According to PBE, ordered SrTe0.75Se0.25 (Pm-3m) has a theoretical band gap of 2.05 eV.
According to HSE06@PBE, WMoSe4 (P-6m2) has a theoretical band gap of 1.32 eV. In the lab, Mo0.5W0.5Se2 (monolayer, P63/mmc) shows an optical gap of 1.63 eV (monolayer, 12 K, photoluminescence).
According to LDA, zinc-blende cadmium sulfide (pressurized to 6 GPa) has a theoretical band gap of 1.08 eV. Experimentally, CdS (zincblende, F-43m) at ambient pressure has a band gap of 2.4 eV (300 K, direct).
According to WC, CsNaPb2Br6 (P4/mmm) (on the lattice of CsNaPb2I6) has a theoretical band gap of 2.01 eV.
At the PBE0 level, V2O5 (vanadium pentoxide) (R-3m) shows a theoretical band gap of 4.08 eV. Experiment gives V2O5 (orthorhombic alpha-V2O5, Pmmn) an optical gap of 2.47 eV (powder, UV-Vis absorption).
At the PBE level, ordered PbS0.5Se0.5 (Pmn2_1) (cell parameters taken from Sn2SSe) shows a theoretical band gap of 0.00 eV. Experiment gives unstrained PbS0.5Se0.5 (alloy, Fm-3m) a band gap of 0.33 eV (300 K).
At the r²SCAN level, Ba3 O9 Sr1 Ta2 (P6_3/mmc) shows a theoretical band gap of 4.43 eV.
At the r2SCAN+rVV10 level, Cd1 O2 Sn1 (P4mm) (cell parameters taken from MgSnO2) shows a theoretical band gap of 0.61 eV.